First-principles data

Q: What does DFT (LDA) give for an atomically thin sheet of ordered InTe₀.₅S₀.₅?
A: The ionisation energy is 5.25 eV.

Q: What does HSE06@PBE give for the (010) surface of CdBiS2Br (C2/m) (4.0 Å film)?
A: The ionisation energy is 6.97 eV.

Q: What does PBE+D3(BJ) give for an atomically thin sheet of ordered HfSnSe₁.₅S₂.₅ (Cm) (1 layer) (remark: doubtful)?
A: The ionisation energy is 6.23 eV.

Q: What does DFT (LDA) give for an atomically thin sheet of InTe (P6₃/mmc) (2 layers)?
A: The ionisation energy is 5.29 eV.

Q: What does DFT (LDA) give for an atomically thin sheet of PtS₂ (P3̄m1) (2 layers)?
A: The ionisation energy is 5.61 eV.

Q: What does HSE06@PBE give for Al₂GaAs₃ (010) (Imm2) (12.2 Å film)?
A: The ionisation energy is 5.55 eV.

Q: What does DFT-PBE give for a (010)-oriented film of ordered Sc₀.₅In₀.₅N (about 9 Å thick)?
A: The ionisation energy is 4.10 eV.

Task: estimate the DFT (LDA) result for a sheet of α-GeSe (Pnma) (2 layers).
Answer: ionisation energy 4.44 eV
Experimentally, GeSe (orthorhombic layered, Pnma) has an ionisation energy of 5.48 eV (XPS).

Q: What does DFT-PBEsol give for AlGaO₃ (0001) (R3̄) (4.4 Å film)?
A: The ionisation energy is 5.94 eV.

Task: estimate the HSE06@PBE result for T2-MgAl₂C₂ (101̄1) (P3̄m1) (7.9 Å film).
Answer: ionisation energy 4.06 eV

Task: estimate the WC result for ε-In₂S₃ (101̄1) (5.5 Å film).
Answer: ionisation energy 6.00 eV

Task: estimate the rev-vdW-DF2 result for GaAl₂Bi₃ (010) (Imm2) (20.2 Å film).
Answer: ionisation energy 4.39 eV

Q: What does DFT-PBE give for SrFe₂As₂ (101) (I4/mmm) (3.8 Å film) (remark: doubtful)?
A: The ionisation energy is 4.44 eV.

Q: What does DFT-PBEsol give for Rb₂SiBrI₅ (100) (I4mm) (11.8 Å film)?
A: The ionisation energy is 5.56 eV.

Task: estimate the r2SCAN+rVV10 result for a sheet of Bi2InSbS2Te4 (remark: doubtful).
Answer: ionisation energy 5.47 eV

Q: What does DFT-PBE give for CoNiF₄ (010) (Cmmm) (13.3 Å film)?
A: The ionisation energy is 5.99 eV.